First-principles data

| Crystal | Space group | System | Method | Remark | Result | measured |
|---|---|---|---|---|---|---|
| TiPdNiSn | F-43m | - | r²SCAN+rVV10 | - | DOS within ~0.2 eV of EF 0.598 states/eV per atom; Fermi velocity averaged over the Fermi surface 3.545 10⁵ m/s | - |
| monoclinic AlCsSe3 | No. 9 | ε_biax = +1.6% in the (001) plane | r2SCAN | - | strain energy Es 1.036 meV per atom; ⟨σ∥⟩ (tension positive) 0.324 GPa | - |
| YRuP | P-62m | - | MS-PBEl | - | DOS within ~0.2 eV of EF 0.283 states/eV per atom | - |
| rhombohedral AlRuCl6 | No. 166 | uniaxial strain ∥ [0001]: -1% | r²SCAN+rVV10 | not the ground state; doubtful: the run may have ended in a false, metastable or unconverged electronic or spin state | highest zone-center phonon frequency of the computed cell 426.4 cm⁻¹ | - |
| orthorhombic GeO2 | No. 33 | uniaxial strain ∥ [100]: +1% | ωB97X | - | computed direct gap Eg,dir 10.80 eV | unstrained GeO2 (rutile, P42/mnm): band gap = 4.68 eV (10 K, optical absorption) |
| hexagonal Pt3SrSi2 | No. 191 | - | r2SCAN | - | heat of formation -0.90 eV per atom | - |
| monoclinic ordered LuBr0.5Cl0.5I2 | No. 6 | - | r²SCAN+D3(BJ) | - | mean separation ⟨d⟩ between bromine and its 3 closest neighbors 2.886 Å; mean separation ⟨d⟩ between chlorine and its 3 closest neighbors 2.790 Å | - |
| trigonal ordered Cd0.5Zn0.5S0.5Se0.5 | No. 156 | ε_biax = -2.4% in the (0001) plane | LDA | - | strain energy Es 10.46 meV per atom; ⟨σ∥⟩ (tension positive) -3.030 GPa | - |